DFT results

cubic ZrRu2Si (space group Fm-3m, no. 225), -2% [001] uniaxial strain
functional: evGW0@r²SCAN
calculated E_g^dir: 0.853 eV

tetragonal SiC (carborundum) (space group P42/mnm, no. 136), -1% [100] uniaxial strain
functional: evGW@r²SCAN
calculated E_g^dir: 4.082 eV
experimental value: unstrained SiC (3C, F-43m): smallest direct gap = 6.0 eV (298 K)

tetragonal GaAl2P3 (space group I-4m2, no. 119), biaxially strained by +2% in the (001) plane
functional: hybrid DFT (HSE06)
calculated E_g^dir: 2.322 eV

MgCdSnS3 (space group P3m1), -0.5% biaxial strain in the (11-20) plane
functional: hybrid DFT (HSE06)
calculated E_g^dir: 1.733 eV
strain energy: 0.406 meV/atom
direction-averaged in-plane stress σ_ip (positive for tension): -0.626 GPa

rhombohedral GaTe (gallium monotelluride) (space group R3m, no. 160), at the lattice parameters of GaSe
functional: HSE06+D3(BJ)
calculated E_g^dir: 2.870 eV
experimental value: GaTe (P63/mmc): smallest direct gap = 1.45 eV (film, optical transmission)

monoclinic Hf2ZrS6 (space group Cm, no. 8), -1% [100] uniaxial strain
functional: r²SCAN0
calculated E_g^dir: 2.889 eV
strain energy: 0.671 meV/atom
uniaxial stress (tension positive): -0.942 GPa

Mg2SO (space group Cmmm), +5.4% shear strain between [010] and [100]
functional: hybrid DFT (HSE06)
calculated E_g^dir: 3.315 eV

delafossite copper indium oxide, +1.2% shear deformation between [11-20] and [1-100]
functional: hybrid DFT (HSE06)
calculated E_g^dir: 2.641 eV
strain energy: 0.350 meV/atom
τ: 0.682 GPa

Hg3MoN4 (space group Pmn21)
functional: HISS
calculated E_g^dir: 1.790 eV
directional harmonic mean hole mass ⟨1/m_h*⟩⁻¹: 1.129 mₑ

monoclinic CaH4O2BrCl (space group Cm, no. 8), at the lattice parameters of SrH4O2BrCl
functional: hybrid DFT (HSE06)
calculated E_g^dir: 5.960 eV

rhombohedral Sc2PbSnO6 (space group R3, no. 146), biaxially strained by +3% in the (0001) plane
functional: DD-r²SCANH
calculated E_g^dir: 4.014 eV

tetragonal CsPb2F5 (space group I4/mmm, no. 139), -1.6% [100] uniaxial strain
functional: DD-r²SCANH
calculated E_g^dir: 6.415 eV